Simulation summary

Task: estimate the PET-MAD-S 1.6 (machine-learned potential) result for trigonal La9Co2NiBi3 (P-3m1).
Answer: V/N 30.3 Å³/atom

Task: estimate the PBEsol result for Sn2HgZnS4 (Cm).
Answer: V/N 23.7 Å³/atom

Q: What does BLYP+D3 give for trigonal BiSH (P3m1)?
A: The V/N is 21.3 Å³/atom.

Q: What does EAM (force field) give for Ti2CuAl2 (R3m)?
A: The V/N is 16.4 Å³/atom.

Task: estimate the r2SCAN+rVV10 result for tetragonal Ru8Ga (I4/mmm).
Answer: V/N 13.6 Å³/atom

Task: estimate the r2SCAN result for rhombohedral Pd3Pt2Ni3 (R3m).
Answer: V/N 13.7 Å³/atom

Task: estimate the r2SCAN result for Au3In2 (P-3m1).
Answer: V/N 21.2 Å³/atom

Task: estimate the PBEsol result for rhombohedral La6TaO12 (R-3).
Answer: V/N 15.7 Å³/atom

Q: What does PBEsol give for tetragonal In4BiS3 (I4/mmm) (at 1.5 GPa)?
A: The V/N is 23.4 Å³/atom.

Q: What does rev-vdW-DF2 give for triclinic Sc2Si4O11 (P-1) (at 1.5 GPa)?
A: The V/N is 14.2 Å³/atom.

Task: estimate the PBEsol+U result for InNiF3 (Pm-3m).
Answer: V/N 13.5 Å³/atom

Task: estimate the r2SCAN+SOC result for tetragonal NbMoAl6 (P4/mmm) (-3% uniaxial strain along [001]).
Answer: V/N 15.1 Å³/atom

Task: estimate the PET-OMat-S+D3(BJ) (machine-learned potential) result for C10H8Br2Fe (P21) (at 2 GPa).
Answer: V/N 10.0 Å³/atom
When C10H8Br2Fe (P21) at ambient pressure is measured, the volume is 11.53 Å³/atom (100 K, diffraction).

Task: estimate the HSE06+D3 result for monoclinic C3H9ClSi (P21/m) (+3% biaxial strain in the (100) plane).
Answer: V/N 11.7 Å³/atom
When unstrained C3H9ClSi (P21/m) is measured, the volume is 11.72 Å³/atom (157 K, diffraction).

Task: estimate the r2SCAN result for K2NiPbO4 (P2/m) (spins alternating (001) planes).
Answer: V/N 14.0 Å³/atom

Q: What does r2SCAN give for AgCuZnSnTe4 (Ama2)?
A: The V/N is 30.4 Å³/atom.

Q: What does r2SCAN give for trigonal AgSnSb (P3m1)?
A: The V/N is 25.6 Å³/atom.

Q: What does HSE06 give for V5MoC4 (P4/m)?
A: The V/N is 9.4 Å³/atom.

Q: What does HSE06+D3 give for monoclinic CBr3F3Ge (C2/m) (at 2 GPa)?
A: The V/N is 21.5 Å³/atom.

Task: estimate the r2SCAN result for tetragonal Au5Zn3 (P4/mmm) (at 5 GPa).
Answer: V/N 15.6 Å³/atom

Task: estimate the r2SCAN result for delafossite silver indium oxide (R-3m).
Answer: V/N 14.8 Å³/atom
When it is measured, the volume is 14.63 Å³/atom (diffraction).

Task: estimate the PET-OMAD-S (machine-learned potential) result for monoclinic Ag2Ta2Se5S (Cm) (-2% uniaxial strain along [010]).
Answer: V/N 19.9 Å³/atom

Task: estimate the B1WC result for rhombohedral lithium orthotellurate (Li6TeO6) (R-3).
Answer: V/N 9.5 Å³/atom
Experimentally, it has a volume of 9.69 Å³/atom (diffraction).

Q: What does MACE-MPA-0 (machine-learned potential) give for orthorhombic Lu3In5 (Cmmm)?
A: The V/N is 25.0 Å³/atom.